Calculated properties

Sc2AgGa3 in Pmm2, under 4 GPa by BLYP → V/N 18 A^3/atom
BaTe3 in P-421m by DFT (PBEsol) → formation enthalpy -0.9 eV/atom
Pb4Se5S3 in Cm by r2SCAN meta-GGA → electronic DOS in a window of about ±0.4 eV centered on the Fermi energy 0.505 states/eV per atom, highest zone-center phonon frequency of the computed cell 250.2 1/cm, alloy formation enthalpy from the Fd-3m parent compounds PbS2 and PbSe2 1.341 meV atom⁻¹
BiGaO3 in Pcca, under uniaxial strain of -1.2% in the [001] direction by r2SCAN meta-GGA → cell length a 5.439 Å, b lattice parameter 5.165 Å, cell length c 9.849 Å, theoretical density 7.842 g/cm³, average nearest-neighbor distance 1.917 Å, shortest Ga–neighbor distance in the first coordination shell 1.847 Å; vs experiment: BiGaO3 (Pcca): a = 5.416, b = 5.133, c = 9.937 Å (time-of-flight neutron powder diffraction, on the paper's own axes)
Tl3BiTe4 in I4/mmm by DFT (PBEsol) → electronic DOS in a window of about ±0.2 eV centered on the Fermi energy 0.510 states/eV per atom
LaGaOSeS in P21/m by PBEsol+D3(BJ) (remark: doubtful: it includes the strain energy of another functional's geometry) → alloy formation enthalpy from the Pbcm parent compounds LaGaOS2 and LaGaOSe2 7.844 meV atom⁻¹
RbMgBiBr6 in P312 by DFT-LDA (remark: doubtful: it relaxed to a cell whose proportions differ from the given one's by over 8%) → K0 16 GPa
baddeleyite TiO2 by DD-RSH-CAM → calculated band gap 4.7 eV; vs experiment: TiO2 (phase not stated): band gap 3.2 eV
SrHfAu2 in P4/mmm, lattice parameters set to SrHfPd2 values by SevenNet-l3i5 (machine-learned potential) → lowest zone-centre optic mode frequency (negative when imaginary) 59.62 1/cm
zinc-blende CuO, under uniaxial strain of -2.4% in the [110] direction by MACE-MPA-0 (machine-learned potential) (remark: without LO-TO splitting) → maximum zone-center phonon frequency (no LO-TO splitting) 315 1/cm; vs experiment: unstrained CuO (monoclinic (tenorite), C2/c): highest zone-centre phonon 625 cm⁻¹ (powder, 300 K, Raman spectroscopy)
rock-salt InN, under uniaxial strain of +1.5% in the [110] direction by HSE06 hybrid DFT (remark: without LO-TO splitting) → maximum zone-center phonon frequency (no LO-TO splitting) 309 1/cm; vs experiment: InN (F-43m): highest zone-centre phonon 457 cm⁻¹ (film, Raman scattering)
InGaAl2Sb4 in Cm by mBEEF → V/N 31 A^3/atom
SrPtSn in P4/nmm by BEEF-vdW → V/N 28 A^3/atom; vs experiment: SrPtSn (Pnma): volume 23.97 Å³/atom (diffraction)
ZrRu4Zn2Ge in P4/mmm by optB88-vdW → V/N 15 A^3/atom
Cs2RbIrCl6 in Fm-3m by DFT (PBEsol) (remark: doubtful: two programs disagree under PBEsol) → hole effective mass (harmonic mean over directions) 3.163 mₑ
In3Ga2AsSb4 in R3m, -0.75% uniaxial strain along [0001] by r2SCAN meta-GGA (remark: without LO-TO splitting) → maximum zone-center phonon frequency (no LO-TO splitting) 243 1/cm
Lu2SbTe in R3m by PET-MAD-S 1.6 (machine-learned potential) → arithmetic mean of the Voigt and Reuss shear moduli 38.54 GPa, isotropic Young's modulus in the Voigt–Reuss–Hill (VRH) scheme 96.79 GPa, elastic stiffness coefficient c11 105.7 GPa, elastic stiffness coefficient c12 36.71 GPa, elastic stiffness coefficient c13 48.58 GPa, elastic stiffness coefficient c33 118.1 GPa
AuZn2AlTe4 in I-42m by HISS → calculated direct band gap 2.095 eV, hole effective mass (harmonic mean over directions) 0.321 mₑ, arithmetic mean of the Voigt and Reuss shear moduli 25.26 GPa, isotropic Young's modulus in the Voigt–Reuss–Hill (VRH) scheme 65.70 GPa, elastic stiffness coefficient c11 76.79 GPa, elastic stiffness coefficient c12 43.48 GPa
Ti2TaAu in Ama2 by DFT (PBEsol) → lowest zone-centre optic mode frequency (negative when imaginary) 91.91 1/cm, electron-phonon interaction constant lambda 0.386, electron mean free path at 300 K 4.541 nm
Hf5TiS6 in P-62m by mBEEF → formation enthalpy -1.5 eV/atom
L12 Ni3Ge in Pm-3m, -1.5% biaxial strain in the (111) plane by LDA+SOC (remark: doubtful: the average over energy may be far from the value at the Fermi level itself, and can even change the other way) → electronic DOS in a window of about ±0.2 eV centered on the Fermi energy 0.577 states/eV per atom
ScTiFe4 in F-43m by r2SCAN meta-GGA (remark: doubtful) → formation enthalpy -0.2 eV/atom
Ca2FeO3 in Immm, lattice parameters set to Sr2FeO3 values by DFT (PBEsol) → electronic DOS in a window of about ±0.2 eV centered on the Fermi energy 0.520 states/eV per atom, near-EF spin polarization -80.27 %
Ta2NbTi3C3 in P3m1 by mBEEF (remark: doubtful: it includes the strain energy of another functional's geometry) → formation enthalpy -0.6 eV/atom